Calculated properties

We ran MACE-MPA-0 (machine-learned potential) on GaP (gallium phosphide) in R-3m and found that its volume is 20.7 Å³ per atom. In experiments on GaP (F-43m), the volume is 20.24 Å³/atom (diffraction).
When MgZn2O3 in P3m1 is calculated with rigid-ion Morse (force field) (remark: without LO-TO splitting), the top optical phonon is 694 cm⁻¹.
We ran optB88-vdW on Al2AsSb in R3m and found that its bulk modulus is 56 GPa.
When Sr2ScVO5 in Ima2 is calculated with PBE+U, the lattice constant a is 15.54 Å, the lattice constant b is 5.992 Å and the lattice constant c is 5.774 Å.
We ran PBEsol on ScTaP2 in P3m1 and found that its volume is 16.9 Å³ per atom.
When BaCoPtAs2 in I-4m2 is calculated with MACE-MPA-0 (machine-learned potential) (remark: not the ground state), the energy of formation is -0.62 eV per atom.
We ran TPSS on NaBO2 in P21/c and found that its calculated smallest direct gap is 4.946 eV.
When Nb3MoS8 in Pmm2 (+2% [001] uniaxial strain) is calculated with GFN1-xTB (tight binding) (remark: doubtful: it relaxed to a cell whose proportions differ from the given one's by over 8%), the density of states within about 0.4 eV of the Fermi level is 0.718 states/eV per atom, the energy relative to the unstrained cell is 2.022 meV/atom and the uniaxial stress, positive in tension is 1.854 GPa.
When W3Ta5 in P2/m is calculated with EAM (force field), the volume is 17.1 Å³ per atom.
When TaMoN2 in Imm2 (-1.2% [010] uniaxial strain) is calculated with PET-OMAD-S (machine-learned potential), the volume is 10.2 Å³ per atom.
We ran PBE+D3 on monoclinic InSe in C2/m (+0.75% biaxial strain in the (010) plane) (remark: doubtful: it relaxed to a cell whose proportions differ from the given one's by over 8%) and found that its energy relative to the unstrained cell is 0.736 meV/atom and its mean in-plane stress, positive in tension is 0.555 GPa.
We ran SevenNet-0 (machine-learned potential) on LiAuF6 (lithium hexafluoroaurate) in R-3 (+0.8% equibiaxial strain in (0001)) (remark: without LO-TO splitting) and found that its top optical phonon is 572 cm⁻¹.
When YInGa2N4 in P2/m is calculated with PBEsol, the density is 7.265 g/cm³, the mean distance to the nearest neighbour is 2.160 Å, the lattice constant a is 5.440 Å, the lattice constant b is 3.239 Å, the lattice constant c is 5.457 Å and the β of the conventional cell is 108.4 °.
When In4Ga4SSe7 in P3m1 is calculated with PBE+D3(BJ), the volume is 26.5 Å³ per atom.
We ran LDA on V2TaNbO8 in C2/m and found that its lattice constant a is 9.287 Å, its lattice constant b is 5.876 Å, its lattice constant c is 4.643 Å, its density is 6.603 g/cm³, its mean distance to the nearest neighbour is 1.955 Å and its β of the conventional cell is 90.76 °.
When WMo2C3 in P-6m2 (external pressure of 3 GPa) is calculated with PBEsol, the density of states within about 0.2 eV of the Fermi level is 0.190 states/eV per atom.
We ran optB86b-vdW on SnZnS2 in R3m and found that its hole mass (harmonic mean over directions) is 0.649 m_e.
When In2GaAlN4 in Aem2 is calculated with PBEsol (remark: doubtful: it relaxed to a cell whose proportions differ from the given one's by over 8%), the energy relative to the I-4 order is 8.963 meV/atom.
We ran HSE06 on an isolated sheet of WTe2 (tungsten ditelluride) and found that its calculated smallest direct gap is 1.528 eV.
We ran PBE on ZnSiCl6 in R-3 and found that its mean electron mass is 0.53 electron masses.
We ran HSEsol on KLaTi2O6 in Amm2 and found that its calculated smallest direct gap is 3.518 eV.
We ran r2SCAN on auricupride (AuCu3) (+0.8% equibiaxial strain in (001)) and found that its volume is 13.1 Å³ per atom. In experiments on unstrained AuCu3 (Pm-3m), the volume is 13.08 Å³/atom (diffraction).
We ran PBE on Sc4YN5 in I4/mmm (+1% uniaxial strain along [001], other dimensions held) and found that its density of states within about 0.2 eV of the Fermi level is 0.023 states/eV per atom, its energy relative to the unstrained cell is 1.321 meV/atom and its uniaxial stress, positive in tension is 3.356 GPa.
When La2TiRuO6 in P4/mmm is calculated with PBEsol, the density of states within about 0.2 eV of the Fermi level is 0.266 states/eV per atom.
We ran PET-OMat-S (machine-learned potential) on La2Cu2ZnSn in Pc and found that its volume is 23.2 Å³ per atom.
When ZrPdSi2 in Pmn21 (+1% [001] uniaxial strain) is calculated with PET-MAD-S 1.6 (machine-learned potential), the energy relative to the unstrained cell is 0.930 meV/atom and the uniaxial stress, positive in tension is 1.941 GPa.
We ran CHGNet 0.3.0 (machine-learned potential) on YCd4PO4 in P4/mmm (+2.4% biaxial strain in the (001) plane, other dimensions held) and found that its energy relative to the unstrained cell is 14.16 meV/atom and its mean in-plane stress, positive in tension is 5.355 GPa.
When Li2TaNbO6 in Fm-3m is calculated with LAK, the energy of formation is -2.80 eV per atom.
When Cd3SSe2 in Cm (-0.5% [001] uniaxial strain) is calculated with MACE-MPA-0 (machine-learned potential), the volume is 28.8 Å³ per atom.
We ran PBEsol on scrutinyite (lead dioxide) and found that its shear modulus (Hill average) is 41.31 GPa, its Young's modulus (Hill average) is 110.1 GPa, its Poisson's ratio (Hill average) is 0.333, its longitudinal speed of sound in a polycrystal is 4.136 km/s, its transverse speed of sound in a polycrystal is 2.070 km/s and its elastic Debye temperature is 288.7 K.
We ran PBE+D4 on zinc blende boron phosphide in F-43m and found that its volume is 11.4 Å³ per atom. As measured, BP (F-43m) has a volume of 11.77 Å³/atom (diffraction).
When GeHf5N8 in R-3m is calculated with PBEsol, the calculated band gap is 0.63 eV.